Simulation summary

We ran r²SCAN on a (100)-oriented tetragonal ScMo2O6 surface (P42/mnm, tetragonal) and found that its E_surf is 0.8 J/m^2.

We ran HSE06 on beta-HfNBr (R-3m) and found that its calculated energy band gap is 2.8 eV.

In experiments on CdGeP2 (I-42d), the volume is 22.15 Å³/atom (diffraction). We ran optB86b-vdW on chalcopyrite CdGeP2 (I-42d) and found that its cell volume per atom is 23 A^3/atom.

We ran LDA on a neutral N vacancy in Ti2InN (P63/mmc) and found that its change in net magnetic moment per vacancy is 0.00 μB.

When monoclinic LiCdInSe3 (P21, monoclinic) is calculated with Slack's formula on r²SCAN+rVV10's elastic constants, the κ_L (Slack, 300 K) is 0.5 W/(m·K).

We ran HSEsol on triclinic Mg7Cd8ZnTe8Se8 (P1, triclinic) and found that its net magnetic moment μ is 0.0 μB per atom.

We ran HSE06 on tetragonal Ag2MgSnTe4 (I-4, tetragonal) (carriers: holes) and found that its m_h* in the lightest direction (HSE06) is 0.44 mₑ, its HSE06 hole effective mass along the heaviest direction is 0.54 mₑ, its assured hole density-of-states effective mass (HSE06) is 0.49 mₑ, its valence band complexity factor N_v*K* from HSE06 is 1.0, its assured HSE06 complexity factor for holes is 1.0 and its smallest HSE06-calculated vertical energy distance from the hole band to the next band near the VB edge is 0.01 eV.

We ran r²SCAN on a (101)-oriented orthorhombic Hf3TaGa2 surface (Fmm2, orthorhombic) and found that its E_surf is 2.2 J/m^2.

When a (1-22)-oriented triclinic NaLi3Nb8O22 surface (P1, triclinic) is calculated with r²SCAN, the E_surf is 0.9 J/m^2.

We ran r²SCAN on Co2Ni7 (P-31m) and found that its net magnetic moment μ is 1.0 μB per atom.

In experiments on CaO (lime, Fm-3m), the formation enthalpy is -634.92 kJ/mol, or -3.2903 eV/atom (298.15 K). When rocksalt calcium oxide (Fm-3m, cubic) (no spin) is calculated with r²SCAN, the ΔH_f is -3.2 eV per atom.

When rhombohedral Ta4In (R-3m, rhombohedral) is calculated with r²SCAN, the bulk modulus is 181 GPa.

We ran r²SCAN on a (101)-oriented tetragonal RhCu3 surface (I4/mmm, tetragonal) and found that its E_surf is 2.0 J/m^2.

When triclinic Sr16GeV7O32 (P-1, triclinic) is calculated with r²SCAN+U, the cell volume per atom is 13 A^3/atom.

When tetragonal Zr3In2Al (P4/mmm, tetragonal) is calculated with r²SCAN, the lowest antisite pair formation energy is 0.26 eV.

We ran HSE06 on In4SnSe8 (R3m) and found that its calculated direct gap E_g^dir is 0.57 eV.

We ran an estimate of Ce³⁺'s light (r²SCAN+U ΔSCF and a learned potential's force constants, scaled to measurement) on Sr4Al6O12Te (I-43m) and found that its estimated Ce³⁺ 5d→4f emission energy is 3.58 eV.

We ran r²SCAN on a neutral La vacancy in La2Pd3In4 (Pnma) and found that its change in net magnetic moment per vacancy is 0.00 μB.

When tetragonal Pt6Cu2Al (P42/mnm, tetragonal) is calculated with r²SCAN, the cell volume per atom is 14 A^3/atom.

When tetragonal NbMnPd6 (P4/mmm, tetragonal) is calculated with r²SCAN, the shear modulus is 83 GPa and the elastic modulus is 215 GPa.

When a (11-2)-oriented monoclinic Y2PtGe surface (P21/m, monoclinic) is calculated with GGA-PBEsol, the work function φ is 3.8 eV.

When monoclinic Sr8V6O19 (C2/m, monoclinic) is calculated with r²SCAN, the D_calc is 5.25 g/cm^3, the energy relative to the most stable decomposition products is 12 meV/atom, the cohesive energy E_c is 5.91 eV per atom and the total DOS at the Fermi energy is 0.24 per eV per atom.

When sulvanite Cu3NbTe4 (P-43m) is calculated with r²SCAN+rVV10, the shear modulus is 12 GPa and the elastic modulus is 33 GPa.

When rhombohedral LiLa2FeO6 (R-3, rhombohedral) is calculated with r²SCAN+U, the shear modulus is 65 GPa and the elastic modulus is 168 GPa.

When the (011) surface of Hg7AuIn32Se24 (P1) is calculated with r²SCAN+rVV10 (remark: perhaps lowered by a distortion), the E_surf is 0.5 J/m^2.

When rhombohedral NaZr3N4 (R-3m, rhombohedral) is calculated with r²SCAN, the D_calc is 5.76 g/cm^3, the energy relative to the most stable decomposition products is 23 meV/atom, the cohesive energy E_c is 6.33 eV per atom and the total DOS at the Fermi energy is 0.17 per eV per atom.

In experiments on Li (phase not stated), the work function is 2.9 eV (polycrystal, not well substantiated, field emission). We ran r²SCAN on a (110) slab of cubic lithium (Li) (Fm-3m, cubic) and found that its work function φ is 3.0 eV.

We ran r²SCAN+rVV10 on monoclinic Hf2Te (C2/m, monoclinic) and found that its net magnetic moment μ is 0.0 μB per atom.

We ran r²SCAN on Ca2MgPt3 (R-3m) and found that its D_calc is 10.01 g/cm^3, its energy relative to the most stable decomposition products is -9 meV/atom, its cohesive energy E_c is 4.79 eV per atom and its total DOS at the Fermi energy is 0.35 per eV per atom.

When Mn5GeSi2 (Amm2) is calculated with r²SCAN, the lowest antisite pair formation energy is -0.07 eV.

When gallium incorporated on the zinc sublattice in tetragonal Zn2SnSiAs4 (I-4, tetragonal) is calculated with the study of a defect (r²SCAN, against HSE06's band edges), the defect formation energy at mid-gap under the most favorable growth conditions is 0.23 eV.

When a (013)-oriented orthorhombic NbRuP surface (Pnma, orthorhombic) is calculated with r²SCAN, the work function φ is 4.2 eV.